DFT results

PBE+D3 predicts that ZnCa5O6 (#187) has a theoretical smallest valence-to-conduction band gap at the same k-point of 2.553 eV. Experimentally, BP (F-43m) has a smallest direct gap of 4.25 eV (film, photo- and electroreflectance). HSE06@PBE predicts that zinc-blende BP (F-43m) (-4.5% uniaxial strain along [111], other dimensions held) has a theoretical smallest valence-to-conduction band gap at the same k-point of 3.823 eV. GW (G0W0 from PBE) predicts that AlB2N3 (P3m1) has a theoretical smallest valence-to-conduction band gap at the same k-point of 6.458 eV. HSE06+D3(BJ) predicts that BiNa3Se4 (#217) has a theoretical smallest valence-to-conduction band gap at the same k-point of 0.679 eV. In the lab, ZrCuKS3 (Cmcm) shows an optical gap of 1.4 eV (at an unstated temperature, by diffuse reflectance, on a powder). DFT-PBE gives ZrCuKS3 (#63) ((100)-plane biaxial strain: +2%) a theoretical smallest valence-to-conduction band gap at the same k-point of 0.532 eV. HSE06@PBE predicts that Ge2NPO (#9) ((001) in-plane biaxial strain of +3.6%, no out-of-plane cell relaxation) has a theoretical smallest valence-to-conduction band gap at the same k-point of 3.099 eV. DFT-PBE predicts that ordered Ge0.1Si0.9 (#119) has a theoretical smallest valence-to-conduction band gap at the same k-point of 0.506 eV. DFT-PBEsol gives NbTaO5 (#10) ((001)-plane biaxial strain: -0.75%) a theoretical smallest valence-to-conduction band gap at the same k-point of 2.578 eV. In the lab, CsH (Fm-3m) shows a band gap of 4.4 eV (at zero pressure). GW (G0W0 from PBE) gives rock-salt CsH (Fm-3m) a theoretical smallest valence-to-conduction band gap at the same k-point of 4.333 eV. WC predicts that AlInMgO4 (#160) (uniaxial strain ∥ [0001]: +1%) has a theoretical smallest valence-to-conduction band gap at the same k-point of 2.716 eV. As measured, NaF (Fm-3m) has a band gap of 11.5 eV. PBE+SOC gives villiaumite (NaF) a theoretical smallest valence-to-conduction band gap at the same k-point of 5.997 eV. Measurements on unstrained In0.5Ga0.5P (alloy, F-43m) find a band gap of 1.9 eV (295 K). HSE06+D3(BJ) predicts that ordered In0.5Ga0.5P (#115) (lattice fixed to that of InGaAs2) has a theoretical smallest valence-to-conduction band gap at the same k-point of 0.772 eV. DFT-r2SCAN predicts that K2TaVO6 (Fm-3m) has a theoretical smallest valence-to-conduction band gap at the same k-point of 0.975 eV. PBE0@PBE predicts that AlGa3Zn2O8 (#166) has a theoretical smallest valence-to-conduction band gap at the same k-point of 5.510 eV. In experiments on unstrained SiC (cubic, F-43m), the smallest direct gap is 6.0 eV (300 K). DFT (LDA) gives 3C-SiC ((111)-plane biaxial strain: +1%) a theoretical smallest valence-to-conduction band gap at the same k-point of 4.403 eV. PBE+D3 gives InAlO3 (R3c) (+3% biaxial strain in the (11-20) plane) a theoretical smallest valence-to-conduction band gap at the same k-point of 2.154 eV. HSE06@PBE predicts that Bi4NO4Br (#12) (uniaxial strain ∥ [010]: -4.5%) has a theoretical smallest valence-to-conduction band gap at the same k-point of 1.458 eV. PBE+D3 gives Ga4TeSe3 (P3m1) (+1% biaxial strain in the (0001) plane, other dimensions held) a theoretical smallest valence-to-conduction band gap at the same k-point of 0.311 eV. PBEsol0 gives CdPbSeTe (#160) (uniaxial strain ∥ [0001]: +0.8%) a theoretical smallest valence-to-conduction band gap at the same k-point of 1.815 eV. Measurements on unstrained AlAs (zinc blende, F-43m) find a smallest direct gap of 2.9 eV (photoresponse of surface barrier contact). HSE06@PBE predicts that wurtzite AlAs (shear strain of +4.5% between the [0001] and [11-20] directions) has a theoretical smallest valence-to-conduction band gap at the same k-point of 2.418 eV. DFT-PBEsol predicts that a 2D slab of PbSb2Te4 has a theoretical smallest valence-to-conduction band gap at the same k-point of 0.988 eV. Measurements on unstrained GaAs (cubic, F-43m) find a band gap of 1.42 eV (direct). DFT-PBEsol predicts that zinc-blende GaAs (F-43m) (-2% biaxial strain in the (110) plane) has a theoretical smallest valence-to-conduction band gap at the same k-point of 0.513 eV. DFT-HSE06 predicts that a 2D slab of ScGe2SbS5 (+1% uniaxial strain along the shortest lattice vector) has a theoretical smallest valence-to-conduction band gap at the same k-point of 1.189 eV. DFT-HSE06 predicts that CuY2KS4 (#63) ((001) in-plane biaxial strain of +1%, no out-of-plane cell relaxation) has a theoretical smallest valence-to-conduction band gap at the same k-point of 2.104 eV. DFT-HSE06 gives a 2D slab of ScSnSbTe4 (remark: doubtful: the step to a band edge, which was taken from another method's bands, may not hold here) a theoretical smallest valence-to-conduction band gap at the same k-point of 0.652 eV. DFT-PBE gives SnGeSi2O8 (Cmm2) (-2% biaxial strain in the (001) plane) a theoretical smallest valence-to-conduction band gap at the same k-point of 2.034 eV. HSE06@PBE predicts that a 2D slab of SnS2 has a theoretical smallest valence-to-conduction band gap at the same k-point of 2.625 eV. HSE06@PBE gives GaBaBO3F2 (#176) a theoretical smallest valence-to-conduction band gap at the same k-point of 7.526 eV. DFT-PBE gives ScInN2 (R-3m) (+1.5% uniaxial strain along [0001], other dimensions held) a theoretical smallest valence-to-conduction band gap at the same k-point of 2.120 eV. B3LYP predicts that quartz-type BPO4 (P3121) has a theoretical smallest valence-to-conduction band gap at the same k-point of 9.460 eV. DFT-HSE06 predicts that RuMoSr2Ba2O8 (#38) has a theoretical smallest valence-to-conduction band gap at the same k-point of 1.157 eV. DFT-HSE06 predicts that SrSnN2 (P4/nmm) has a theoretical smallest valence-to-conduction band gap at the same k-point of 1.864 eV.